DFT (r2SCAN) gives hexagonal MoAs [P-6m2] a volume per atom of 16.2 Å^3/atom. BLYP gives hexagonal Ga3Co2Ti3 [P-62m] a volume per atom of 15.2 Å^3/atom. DFT-PBEsol predicts that K4Na2AsBi [P-6m2] has a volume per atom of 35.3 Å^3/atom. BLYP predicts that InAl2NAs2 [Imm2] (-0.75% biaxial strain in the (100) plane) has a volume per atom of 21.2 Å^3/atom. DFT-PBEsol gives tetragonal BaZn2SiSn [I4mm] a volume per atom of 22.3 Å^3/atom. PET-OMat-S (machine-learned potential) predicts that SrCaSSe [R3m] has a volume per atom of 27.2 Å^3/atom. MACE-MPA-0 (machine-learned potential) predicts that tetragonal AuYOSe [P4/nmm] has a volume per atom of 19.0 Å^3/atom. PBE0 gives trigonal Ca2BaP2 [P-3m1] a volume per atom of 30.8 Å^3/atom. DFT-PBEsol gives NaHS [I4/m] a volume per atom of 16.6 Å^3/atom. DFT-PBEsol gives rhombohedral NiIr4 [R-3m] a volume per atom of 13.4 Å^3/atom. PET-OMat-S (machine-learned potential) predicts that orthorhombic Ti2HfN2 [Immm] (at 10 GPa) has a volume per atom of 11.9 Å^3/atom. DFT (LDA) predicts that rock-salt TaC has a volume per atom of 10.8 Å^3/atom. Experimentally, it has a volume of 11.04 Å³/atom (diffraction). BEEF-vdW predicts that orthorhombic NbTaTi2C4 [Pmmm] has a volume per atom of 10.8 Å^3/atom. hybrid DFT (HSE06) predicts that AuLi [Pmma] has a volume per atom of 15.2 Å^3/atom. hybrid DFT (HSE06) predicts that cubic HgMgLiSb [F-43m] has a volume per atom of 21.9 Å^3/atom. hybrid DFT (HSE06) gives tetragonal AlCs2F5 [P4/mmm] a volume per atom of 21.3 Å^3/atom. In experiments on AlCs2F5 (Pmn21), the volume is 19.29 Å³/atom (295 K, diffraction). r²SCAN+SOC predicts that Cs4TlI5 [I4] has a volume per atom of 56.0 Å^3/atom. DFT (r2SCAN) gives orthorhombic Al2NP [Pmn21] (+1.5% biaxial strain in the (001) plane) a volume per atom of 14.9 Å^3/atom. DFT (r2SCAN) predicts that tetragonal In3AuAs2Te2 [P-4m2] (at 4 GPa) has a volume per atom of 29.0 Å^3/atom. optB88-vdW predicts that stibnite (Sb2S3) [Pnma] has a volume per atom of 25.6 Å^3/atom. In the lab, Sb2S3 (Pnma) shows a volume of 24.36 Å³/atom (diffraction). WC gives rhombohedral BiRbSe2 [R-3m] a volume per atom of 31.4 Å^3/atom. DFT-PBEsol gives Mg3HfTi2Ir3Al3 [Imm2] a volume per atom of 15.3 Å^3/atom. vdW-DF-cx gives trigonal Ti2HfS6 [P-31m] (-1.5% biaxial strain in the (0001) plane) a volume per atom of 19.2 Å^3/atom. r²SCAN+D3(BJ) predicts that C2BiO3 [C2/m] has a volume per atom of 13.7 Å^3/atom.